According to PET-OMat-S (machine-learned potential), B2 RuAl [Pm-3m] has a shear modulus (Hill average) of 95.82 GPa, a Young's modulus (Hill average) of 247.0 GPa, an elastic constant C11 of 282.0 GPa, an elastic constant C12 of 151.3 GPa, an elastic constant C44 of 123.9 GPa and a Poisson's ratio (Hill average) of 0.289. In experiments on it, the shear modulus is 106 GPa (polycrystal, experimental column of Table 8), the Young's modulus is 271 GPa (polycrystal, experimental column of Table 8) and the Poisson's ratio is 0.28 (polycrystal, experimental column of Table 8). According to MACE-MPA-0 (machine-learned potential), NiPdGeSi [Pm, no. 6] has a shear modulus (Hill average) of 55.92 GPa and a Young's modulus (Hill average) of 147.0 GPa. According to PET-OMat-S (machine-learned potential), ZrSiC2 [P63mc, no. 186] has a shear modulus (Hill average) of 55.27 GPa, a Young's modulus (Hill average) of 148.9 GPa, an elastic constant C11 of 261.7 GPa, an elastic constant C12 of 98.91 GPa, an elastic constant C13 of 123.2 GPa and an elastic constant C33 of 242.3 GPa. At the PET-OMat-S+D3(BJ) (machine-learned potential) level, InScYN3 [Cmcm, no. 63] shows a shear modulus (Hill average) of 110.8 GPa, a Young's modulus (Hill average) of 273.8 GPa, a highest zone-centre vibration of the computed cell of 542.8 cm⁻¹, an energy relative to the I4mm order of -5.289 meV/atom, a Poisson's ratio (Hill average) of 0.235 and a longitudinal speed of sound in a polycrystal of 7.145 km/s. At the LDA level, silicon-III shows a shear modulus (Hill average) of 67.12 GPa, a Young's modulus (Hill average) of 162.1 GPa, an energy relative to the C2/m structure of 56.07 meV/atom, a Poisson's ratio (Hill average) of 0.208, a Vickers hardness (empirical estimate) of 10.14 GPa and a longitudinal speed of sound in a polycrystal of 8.296 km/s. In the lab, Si (Fd-3m) shows a shear modulus of 64 GPa (300 K), a Poisson's ratio of 0.279, a Vickers hardness of 11.7 GPa (175 g load) and a longitudinal speed of sound of 9101 m/s. In the lab, Si (phase not stated) shows a Young's modulus of 165 GPa (melt-infiltrated phase in SiC/SiC composite matrix, nanoindentation). At the GGA-PBEsol level, PbSnSSe [R3m] shows a shear modulus (Hill average) of 32.17 GPa, a Young's modulus (Hill average) of 81.27 GPa, an elastic constant C11 of 97.72 GPa, an elastic constant C12 of 29.15 GPa, an elastic constant C13 of 44.50 GPa and an elastic constant C33 of 82.60 GPa. According to GGA-PBE, ordered Sc0.5In0.5N [P3m1, no. 156] has a shear modulus (Hill average) of 47.91 GPa, a Young's modulus (Hill average) of 128.0 GPa, an elastic constant C11 of 211.4 GPa, an elastic constant C12 of 109.9 GPa and an elastic constant C13 of 93.93 GPa. According to MACE-MPA-0 (machine-learned potential), TiTaN2 [P-6m2, no. 187] has a shear modulus (Hill average) of 126.5 GPa, a Young's modulus (Hill average) of 333.9 GPa, an elastic constant C11 of 606.5 GPa, an elastic constant C12 of 208.4 GPa, an elastic constant C13 of 121.3 GPa and an elastic constant C33 of 667.4 GPa. According to GGA-PBE, In2GaSb3 [I-4m2] (remark: doubtful) has a shear modulus (Hill average) of 20.36 GPa, a Young's modulus (Hill average) of 52.00 GPa, an elastic constant C11 of 67.93 GPa, an elastic constant C12 of 19.38 GPa, an elastic constant C13 of 28.97 GPa and an elastic constant C33 of 59.43 GPa. According to WC, wurtzite indium(III) arsenide (remark: doubtful) has a shear modulus (Hill average) of 24.98 GPa, a Young's modulus (Hill average) of 65.30 GPa, an elastic constant C11 of 92.20 GPa, an elastic constant C12 of 44.18 GPa, an elastic constant C13 of 31.27 GPa and an elastic constant C33 of 110.1 GPa. In experiments on InAs (F-43m), the shear modulus is 30.5 GPa (isotropic average) and the Young's modulus is 76 GPa (polycrystal). According to SevenNet-0 (machine-learned potential), Sc2Al2C2Sn [R3m, no. 160] has a shear modulus (Hill average) of 21.88 GPa, a Young's modulus (Hill average) of 60.41 GPa, an elastic constant C11 of 117.4 GPa, an elastic constant C12 of 94.28 GPa, an elastic constant C13 of 42.79 GPa and an elastic constant C33 of 164.3 GPa. At the MEAM (force field) level, CoFeMn2 [P4/mmm, no. 123] shows a shear modulus (Hill average) of 54.59 GPa, a Young's modulus (Hill average) of 147.6 GPa, an elastic constant C11 of 189.9 GPa, an elastic constant C12 of 156.9 GPa, an elastic constant C13 of 146.6 GPa and an elastic constant C33 of 212.1 GPa. According to MACE-MPA-0 (machine-learned potential), Ca3MnO4 [Pm-3m] has a shear modulus (Hill average) of 76.68 GPa, a Young's modulus (Hill average) of 187.2 GPa, a highest zone-centre vibration of the computed cell of 479.4 cm⁻¹, a Poisson's ratio (Hill average) of 0.221, a longitudinal speed of sound in a polycrystal of 7.628 km/s and a transverse speed of sound in a polycrystal of 4.566 km/s. At the LDA level, BaSeS [Cc, no. 9] shows a shear modulus (Hill average) of 12.98 GPa and a Young's modulus (Hill average) of 35.31 GPa. According to MACE-MPA-0 (machine-learned potential), Ba4PbHf5O15 [P4/mmm] has a shear modulus (Hill average) of 93.95 GPa, a Young's modulus (Hill average) of 236.5 GPa, an elastic constant C11 of 304.7 GPa, an elastic constant C12 of 93.72 GPa, an elastic constant C13 of 91.69 GPa and an elastic constant C33 of 304.6 GPa. According to GGA-PBEsol, GeSi2N4 [P21/m] has a shear modulus (Hill average) of 102.6 GPa, a Young's modulus (Hill average) of 266.9 GPa, a Poisson's ratio (Hill average) of 0.301, a Vickers hardness (empirical estimate) of 15.49 GPa and a longitudinal speed of sound in a polycrystal of 9.539 km/s. According to CHGNet 0.3.0 (machine-learned potential), Zn4CdMgO6 [R3, no. 146] has a shear modulus (Hill average) of 27.41 GPa, a Young's modulus (Hill average) of 75.95 GPa, an elastic constant C11 of 151.6 GPa, an elastic constant C12 of 100.5 GPa, an elastic constant C13 of 85.65 GPa and an elastic constant C33 of 149.3 GPa. According to SevenNet-0 (machine-learned potential), SnNi2Mg2 [P4/mbm, no. 127] has a shear modulus (Hill average) of 21.28 GPa, a Young's modulus (Hill average) of 59.09 GPa, an elastic constant C11 of 127.5 GPa, an elastic constant C12 of 96.38 GPa, an elastic constant C13 of 72.47 GPa and an elastic constant C33 of 90.23 GPa. According to GFN1-xTB (tight binding), AlGa3P3Sb [Pmm2, no. 25] has a shear modulus (Hill average) of 28.88 GPa and a Young's modulus (Hill average) of 75.95 GPa. According to GGA-PBEsol, BiBaLi [P-6m2, no. 187] has a shear modulus (Hill average) of 19.84 GPa, a Young's modulus (Hill average) of 48.38 GPa, an elastic constant C11 of 62.06 GPa, an elastic constant C12 of 16.29 GPa and an elastic constant C13 of 11.04 GPa. According to SevenNet-l3i5 (machine-learned potential), KInSe2 [P-4m2] (remark: doubtful: the cell is unstable against strain in DFT) has a shear modulus (Hill average) of 5.61 GPa, a Young's modulus (Hill average) of 15.54 GPa, an elastic constant C11 of 40.91 GPa, an elastic constant C12 of 7.21 GPa, an elastic constant C13 of 16.74 GPa and an elastic constant C33 of 41.74 GPa. According to GGA-PBEsol, Al2InAs2Sb [Imm2, no. 44] has a shear modulus (Hill average) of 31.04 GPa and a Young's modulus (Hill average) of 79.43 GPa. At the PET-OMat-S (machine-learned potential) level, In3GaP4 [P-43m] shows a shear modulus (Hill average) of 33.57 GPa, a Young's modulus (Hill average) of 85.43 GPa, an elastic constant C11 of 92.25 GPa, an elastic constant C12 of 47.78 GPa, an elastic constant C44 of 44.25 GPa and a Poisson's ratio (Hill average) of 0.273. At the SevenNet-0 (machine-learned potential) level, Nb2TaVN4 [P4/mmm, no. 123] shows a shear modulus (Hill average) of 33.51 GPa, a Young's modulus (Hill average) of 95.23 GPa, an elastic constant C11 of 430.6 GPa, an elastic constant C12 of 377.2 GPa, an elastic constant C13 of 224.1 GPa and an elastic constant C33 of 152.6 GPa. According to SevenNet-l3i5+D3(BJ) (machine-learned potential), WSeTe [P-6m2] has a shear modulus (Hill average) of 18.88 GPa, a Young's modulus (Hill average) of 50.15 GPa, an elastic constant C11 of 126.5 GPa, an elastic constant C12 of 66.51 GPa, an elastic constant C13 of 18.10 GPa and an elastic constant C33 of 50.33 GPa. At the PET-OMat-S (machine-learned potential) level, rock-salt lanthanum monosulfide shows a shear modulus (Hill average) of 30.85 GPa, a Young's modulus (Hill average) of 81.74 GPa, an elastic constant C11 of 182.9 GPa, an elastic constant C12 of 25.12 GPa, an elastic constant C44 of 14.46 GPa and a Poisson's ratio (Hill average) of 0.325. According to vdW-DF-cx, silicon carbide [P-6m2, no. 187] has a shear modulus (Hill average) of 63.76 GPa, a Young's modulus (Hill average) of 157.9 GPa, an elastic constant C11 of 519.8 GPa, an elastic constant C12 of 181.2 GPa and an elastic constant C13 of 5.03 GPa. Experimentally, SiC (phase not stated) has a shear modulus of 179 GPa (ceramic, armour-grade tile, density 3.152 g/cm3, ultrasonic). Experimentally, SiC (α, P63mc) has a Young's modulus of 466 GPa (ceramic, sintered, Hexoloy). At the SevenNet-0 (machine-learned potential) level, Zr3Tl [Pm-3n] shows a shear modulus (Hill average) of 14.08 GPa, a Young's modulus (Hill average) of 40.19 GPa, an elastic constant C11 of 146.0 GPa, an elastic constant C12 of 64.85 GPa, an elastic constant C44 of 5.62 GPa and a Poisson's ratio (Hill average) of 0.427. At the CHGNet 0.3.0 (machine-learned potential) level, CaZnO2 [P3m1] (at 0.5 GPa) shows a shear modulus (Hill average) of 23.32 GPa, a Young's modulus (Hill average) of 64.73 GPa, an elastic constant C11 of 130.8 GPa, an elastic constant C12 of 74.21 GPa, an elastic constant C13 of 83.03 GPa and an elastic constant C33 of 123.1 GPa. According to MACE-MPA-0 (machine-learned potential), YB6 [Pm-3m] has a shear modulus (Hill average) of 50.34 GPa, a Young's modulus (Hill average) of 137.3 GPa, an elastic constant C11 of 369.3 GPa, an elastic constant C12 of 67.36 GPa and an elastic constant C44 of 18.84 GPa. In experiments on it, the Young's modulus is 383 GPa. At the r²SCAN+SOC level, molybdenum(VI) oxide [Pm-3m, no. 221] shows a shear modulus (Hill average) of 122.9 GPa, a Young's modulus (Hill average) of 313.3 GPa, an elastic constant C11 of 587.5 GPa, an elastic constant C12 of 53.38 GPa, an elastic constant C44 of 68.71 GPa and a Poisson's ratio (Hill average) of 0.274. According to MACE-MPA-0 (machine-learned potential), Ru2NbSr3O9 [Cmmm, no. 65] has a shear modulus (Hill average) of 60.03 GPa and a Young's modulus (Hill average) of 159.4 GPa.